DFT results

| compound | space group | case | theory | remark | maximum spin magnetic moment on a single atom [μB] | experimental value |
|---|---|---|---|---|---|---|
| VSnSe4 | P2/m | - | HSEsol | - | 1.583 | - |
| Mn3SSe2 | C2/m, monoclinic | (010) biaxial strain, ε∥ = +4.5%, ε⊥ = 0 | LAK | - | 4.373 | - |
| CrLuO3 | R-3c, rhombohedral | - | DFT (r2SCAN) | - | 2.714 | CrLuO3 (Pnma): ordered moment = 2.51 μB (for Cr, 4.2 K) |
| Fe2BiLaO6 | R3, rhombohedral | +1.6% biaxial strain parallel to (0001) | hybrid DFT (HSE06) | - | 4.060 | - |
| FeVNa2O4 | C2, monoclinic | - | DFT (r2SCAN) | - | 4.130 | - |
| CrGeTe3 | - | sheet | DFT (PBE) | - | 2.970 | - |
| Mn2LiGe3 | I4_1/amd, tetragonal | - | DFT (PBE) | - | 2.670 | - |
| AlFeLa2O6 | P4/mmm, tetragonal | - | DFT (LDA) | doubtful | 2.316 | - |
| HfCrCuSe4 | P2/m, monoclinic | uniaxial strain ε = +2% along [001] | DFT (PBE) | - | 2.655 | - |
| MnCdTe2 | P3m1, trigonal | - | PBE+U | not the ground state | 4.572 | - |
| CuVCl2F | C2/m, monoclinic | at p = 6 GPa | revTPSS | - | 2.440 | - |
| V2Bi2BaO9 | Cmc2_1, orthorhombic | - | PBE+U | - | 0.000 | - |
| SrFe2As2O8 | R-3 | - | DFT (r2SCAN) | - | 3.660 | - |
| FeRbBr4 | P4/mmm, tetragonal | - | hybrid DFT (HSE06) | - | 3.893 | - |
| NaCrSi2O6 | C2/c | - | PBE+U | - | 2.920 | ordered moment = 2.3 μB (for Cr) |
| CoSe | P63/mmc | - | PW91 | doubtful | 0.183 | - |